formula & symmetry & system & experiment & theory & remark & result \\
\hline
lanthanum orthovanadate & Pban & - & LaVO4 (P21/c): highest zone-centre phonon = 882 cm⁻¹ (single crystal, polarized Raman) & PET-OMAD-S (machine-learned potential) & without LO-TO splitting & highest optical phonon frequency at Γ 790 cm^-1 \\
Al1 Mn3 Sn2 & Cmmm & - & - & HSE & not the ground state & lowest ω$_{opt}$(Γ) (< 0 if imaginary) 64.73 cm^-1 \\
O9 Sr3 W2 & R$\bar{3}$m & - & - & HSE & - & formation energy from the elements -2.68 eV/atom \\
Cd2 Rb2 S4 Sr1 & C2/m & +2% biaxial strain in the (001) plane, other dimensions held & - & r²SCAN & - & mean nearest-neighbour (NN) spacing 2.800 Å; shortest Rb nearest-neighbour distance 3.529 Å; maximum distance from Rb to its first-shell neighbors 4.352 Å \\
C4 Hf1 Ta1 V2 & Cmmm & - & - & DFT-LDA & - & average DOS within approximately ±0.2 eV of the Fermi level 0.497 states/eV per atom \\
C2 Ge1 Si1 & P$\bar{4}$m2 & - & - & evGW0@PBEsol & - & theoretical E$_{gap}$ 2.30 eV \\
F6 Ni1 Sc1 & R$\bar{3}$ & - & - & HSE & - & maximum site-projected spin moment 2.385 μB \\
Cd2 Mg2 Se1 Te3 & R3m & - & - & PET-OMAD-S (machine-learned potential) & - & c$_{44}$ 9.30 GPa; Poisson's ratio (Voigt–Reuss–Hill average) 0.369; speed of sound (longitudinal, polycrystalline) 3.392 km/s; shear sound speed (polycrystalline) 1.547 km/s; θ$_{D}$ from the mean sound velocity 163.2 K \\
KInO2 & P63/mmc & +1% biaxial strain in the (11-20) plane & - & N12 & - & cell volume per atom 14.5 Å3/atom \\
Mg4 S5 Zn1 & R3m & - & - & SevenNet-l3i5 (machine-learned potential) & - & formation energy from the elements -1.29 eV/atom \\
Cd1 S3 Sr2 & Immm & - & - & GGA-PBEsol & - & electron effective mass 0.25 mₑ \\
tripotassium phosphide & P6$_{3}$/mmc & - & - & PET-OMAD-S (machine-learned potential) & without LO-TO splitting & highest optical phonon frequency at Γ 167 cm^-1 \\